| Formula | Symmetry | Method | Remark | Bulk over shear modulus | Longitudinal sound speed [km/s] | Transverse sound speed [km/s] | Mean sound speed [km/s] | Debye temperature [K] | Minimum lattice thermal conductivity [W/(m K)] | expt. |
|---|---|---|---|---|---|---|---|---|---|---|
| Y₃Ru₂Ga₄ | #12 | r2SCAN meta-GGA | metallic, and in good metals electrons carry most of the heat | 2.33 | 4.63 | 2.42 | 2.70 | 296 | 0.71 | - |
| TiRh₄Zn₂In | #123 | r2SCAN meta-GGA | metallic, and in good metals electrons carry most of the heat | 2.30 | 5.51 | 2.89 | 3.23 | 396 | 1.1 | - |
| Ba₂Ca₂Ni₃C₅ | #12 | r2SCAN meta-GGA | metallic, and in good metals electrons carry most of the heat | 2.93 | 4.77 | 2.31 | 2.60 | 295 | 0.76 | - |
| Rb₂Rh₃S₄ | #69 | r2SCAN meta-GGA | - | 1.94 | 3.20 | 1.77 | 1.97 | 203 | 0.45 | - |
| Sr3Rh7Ga2 | R-3m | r2SCAN meta-GGA | metallic, and in good metals electrons carry most of the heat | 2.30 | 4.81 | 2.52 | 2.82 | 319 | 0.79 | - |
| La₉ScMg₂ | #123 | r2SCAN meta-GGA | metallic, and in good metals electrons carry most of the heat | 1.46 | 3.12 | 1.86 | 2.06 | 190 | 0.36 | - |
| Ba7Al13 | P-3m1 | r2SCAN meta-GGA | metallic, and in good metals electrons carry most of the heat | 1.31 | 4.46 | 2.74 | 3.03 | 300 | 0.61 | - |
| Ba₂F₅ | #72 | r2SCAN meta-GGA | metallic, and in good metals electrons carry most of the heat | 2.28 | 4.34 | 2.28 | 2.55 | 296 | 0.75 | - |
| Li₈Sm₇Ge₁₀ | #65 | r2SCAN meta-GGA | metallic, and in good metals electrons carry most of the heat | 1.26 | 4.71 | 2.92 | 3.22 | 355 | 0.80 | - |
| CaPt8P2 | C2/m | r2SCAN meta-GGA | metallic, and in good metals electrons carry most of the heat | 3.53 | 4.17 | 1.89 | 2.13 | 251 | 0.69 | - |
| CoAu2F8 | C2/m | r²SCAN+U+rVV10 | metallic, and in good metals electrons carry most of the heat | 3.09 | 3.85 | 1.83 | 2.06 | 262 | 0.76 | - |
| YZnAl2 | Cmcm | r2SCAN meta-GGA | - | 1.45 | 5.98 | 3.58 | 3.96 | 440 | 1.0 | - |
| ScZrTi₂N₄ | #10 | r2SCAN meta-GGA | metallic, and in good metals electrons carry most of the heat | 1.46 | 9.41 | 5.63 | 6.23 | 846 | 2.4 | - |
| BiCoFeO₅ | #55 | r²SCAN+U | metallic, and in good metals electrons carry most of the heat | 2.34 | 5.87 | 3.06 | 3.43 | 457 | 1.3 | - |
| La2NiRh4As3 | P-4m2 | r2SCAN meta-GGA | metallic, and in good metals electrons carry most of the heat | 2.87 | 4.89 | 2.39 | 2.68 | 304 | 0.78 | - |
| La₅Sn₂Te₂ | #64 | r²SCAN+rVV10 | metallic, and in good metals electrons carry most of the heat | 2.16 | 3.59 | 1.92 | 2.15 | 200 | 0.40 | - |
| Zr2TiNi3PdAs4 | Pm | r2SCAN meta-GGA | metallic, and in good metals electrons carry most of the heat | 2.05 | 5.55 | 3.01 | 3.36 | 397 | 1.0 | - |
| Ca₃Au₂As | #164 | r2SCAN meta-GGA | metallic, and in good metals electrons carry most of the heat | 2.19 | 3.45 | 1.84 | 2.06 | 213 | 0.48 | - |
| Na₂ReBr₆ | #148 | r²SCAN+rVV10 | - | 1.73 | 2.40 | 1.37 | 1.53 | 149 | 0.31 | - |
| FeNi₃Ga₂ | #164 | r2SCAN meta-GGA | metallic, and in good metals electrons carry most of the heat | 4.98 | 5.13 | 2.04 | 2.31 | 303 | 0.99 | - |
| Nd5Cu5O13 | P2/m | r2SCAN meta-GGA | - | 2.34 | 5.79 | 3.02 | 3.38 | 443 | 1.3 | - |
| MgPd₄PtAs | #123 | r2SCAN meta-GGA | metallic, and in good metals electrons carry most of the heat | 2.57 | 4.74 | 2.40 | 2.69 | 320 | 0.85 | - |
| ZnGa₂TeSe₃ | #1 | r²SCAN+rVV10 | - | 1.68 | 3.87 | 2.23 | 2.47 | 251 | 0.54 | - |
| Ba₃Al₂GeSi | #44 | r2SCAN meta-GGA | metallic, and in good metals electrons carry most of the heat | 1.61 | 3.99 | 2.33 | 2.58 | 243 | 0.48 | - |
| CrRhAs | #189 | r2SCAN meta-GGA | metallic, and in good metals electrons carry most of the heat | 2.40 | 5.42 | 2.81 | 3.14 | 380 | 1.0 | Debye temperature = 232 K (single crystal, calorimetric, T^3 term of the low-temperature heat capacity) |
| ZrTiMn₁₁ | #8 | r2SCAN meta-GGA | metallic, and in good metals electrons carry most of the heat | 1.19 | 4.96 | 3.12 | 3.44 | 413 | 1.0 | - |
| Sc4PtCu3 | R-3m | r2SCAN meta-GGA | metallic, and in good metals electrons carry most of the heat | 2.44 | 4.93 | 2.54 | 2.84 | 328 | 0.84 | - |
| Zr₂RuRh | #123 | r2SCAN meta-GGA | metallic, and in good metals electrons carry most of the heat | 3.39 | 5.27 | 2.43 | 2.73 | 314 | 0.84 | - |
| Mg3AuZn8 | R3m | r2SCAN meta-GGA | metallic, and in good metals electrons carry most of the heat | 2.10 | 4.45 | 2.40 | 2.68 | 319 | 0.82 | - |
| Ti₂NiGe₂ | #12 | r2SCAN meta-GGA | metallic, and in good metals electrons carry most of the heat | 2.08 | 6.11 | 3.31 | 3.69 | 448 | 1.2 | - |
| Cr₂(PO₄)(P₂O₇) | #15 | r²SCAN+U | - | 1.63 | 7.14 | 4.15 | 4.61 | 600 | 1.6 | - |
| ordered W₀.₅Mo₀.₅ | #129 | r2SCAN meta-GGA | metallic, and in good metals electrons carry most of the heat | 2.07 | 5.75 | 3.11 | 3.47 | 412 | 1.1 | - |